Task: estimate the a search for hops corrected in HSE06 (with a learned potential, which alone relaxed some or all structures) result for orthorhombic Ca7Sc2O10 (Cmcm).
Answer: HSE06 migration barrier of interstitial Cu along the lowest-energy path 1.62 eV

Q: What does HSE06 hybrid DFT give for tetragonal BeAu2HfTe4 (P-42m)?
A: The net magnetic moment μ is 0.00 μ_B/atom.

Q: What does r2SCAN+rVV10 give for monoclinic Ga7P7H3Cl3 (C2/m) (partner: Au(111), face: (0 0 1))?
A: The adhesion energy per unit area on Au(111) calculated with r2SCAN+rVV10 is 0.27 J m⁻², the r2SCAN+rVV10 wetting ratio with Au(111) is 0.11 and the excess energy per unit area of the interface with gold (111) at the r²SCAN+rVV10 level is 1.05 J m⁻².

Task: estimate the r2SCAN meta-GGA result for trigonal Ti19AsS36 (P-3m1).
Answer: volume 19.5 A^3/atom

Q: What does r2SCAN+U give for monoclinic Bi2Mg14Th2O21 (C2/m)?
A: The compression modulus is 122 GPa.

Task: estimate the r2SCAN meta-GGA result for the (10-1) surface plane of monoclinic TlSbO4 (P2_1/c).
Answer: γ_surf 0.98 J m⁻²

Task: estimate the r2SCAN+U result for metamunirite (sodium metavanadate).
Answer: E_form -2.33 eV per atom
As measured, NaVO3 (monoclinic, C2/c) has a formation enthalpy of -1191.6 kJ/mol (298 K).

Task: estimate the an estimate of Ce³⁺'s light (PBEsol ΔSCF and a learned potential's force constants, scaled to measurement) result for orthorhombic monocalcium aluminate (Pnma).
Answer: estimated Ce³⁺ 5d→4f emission energy 3.08 eV

Q: What does r2SCAN meta-GGA give for the (10-17) surface plane of rhombohedral Y2ON (R-3m)?
A: The γ_surf is 1.26 J m⁻².

Task: estimate the r2SCAN+rVV10 result for monoclinic Cd5O2(PO4)2 (P2_1/c).
Answer: E_form -1.86 eV per atom

Task: estimate the r2SCAN meta-GGA result for CePt8 (I4/mmm).
Answer: net magnetic moment μ 0.00 μ_B/atom

Q: What does HSE06 hybrid DFT give for AgTi2(PO4)3 (R-3c)?
A: The calculated minimum direct band gap is 3.92 eV, the calculated density is 3.50 g/cm3 and the E_compound − E_competing phases is -34 meV per atom.

Q: What does r2SCAN meta-GGA give for trigonal Li2AcInSe4 (P3_121)?
A: The net magnetic moment μ is 0.00 μ_B/atom.

Q: What does r2SCAN meta-GGA give for tetragonal Ti2Pt3AuAl14 (P4mm)?
A: The calculated density is 6.25 g/cm3, the E_compound − E_competing phases is 23 meV per atom, the cohesive energy E_c is 4.67 eV per atom and the N(E_F) is 0.31 per eV per atom.

Q: What does r2SCAN meta-GGA give for LaPO4 (P21/c)?
A: The volume is 12.9 A^3/atom.
When it is measured, the volume is 12.74 Å³/atom (diffraction).

Task: estimate the r2SCAN+DMFT at 600 K with a fixed double counting, paramagnetic result for Mn3Fe2Ge2Si (Cmcm) (double counting: fixed, kelvin: 600).
Answer: DMFT bandgap E_g in the PM phase 0.0 eV and maximum instantaneous local moment along a single axis (DMFT) 3.06 Bohr magnetons

Q: What does r2SCAN meta-GGA give for the (110) surface of IrSi (P213)?
A: The work function φ is 4.98 eV.
Experiment gives IrSi (Pnma) a work function of 5.08 eV (photoemission in UHV).

Task: estimate the r2SCAN meta-GGA result for orthorhombic Fe6AlGe (Pmmn).
Answer: largest local moment 2.72 Bohr magnetons, magnetic polarization J 1.79 T, unsigned degree of spin polarisation at E_F 39 % and energy of the lowest non-ferromagnetic order relative to the ferromagnetic state 25 meV per magnetic atom

Task: estimate the HSE06 hybrid DFT result for triclinic Ca2PbHfSi2O10 (P-1).
Answer: calculated bandgap 4.14 eV

Task: estimate the r2SCAN meta-GGA result for CoVO4 (Cmcm).
Answer: net magnetic moment μ 0.00 μ_B/atom

Task: estimate the r2SCAN meta-GGA result for tetragonal Sc9Co4Ga3 (P4/mmm).
Answer: net magnetic moment μ 0.00 μ_B/atom

Q: What does RPBE give for the (103) surface of NdNi2Ge2 (I4/mmm)?
A: The RPBE-calculated hydrogen adsorption energy ΔE_H* is 0.06 eV, the RPBE-calculated nitrogen adsorption energy ΔE_N* is 0.27 eV and the RPBE adsorption energy difference E_ads(H) − E_ads(N) is -0.21 eV.

Q: What does G0W0 with spin-orbit coupling give for monoclinic gallium oxide?
A: The calculated bandgap is 4.85 eV.
When it is measured, the band gap is 4.8 eV (β, 298 K).

Task: estimate the r2SCAN meta-GGA result for interstitial Na in Na2CaAl2SiO4(PO4)2 (Ibca).
Answer: interstitial sodium binding energy -4.66 eV, relaxation volume Ω_rel of an interstitial sodium atom 15.9 Å3, insertion voltage for a single Na atom -4.66 V, Δμ_tot of the cell upon incorporation of a single Na atom 0.00 Bohr magnetons and potential at which sodium uptake begins -4.66 V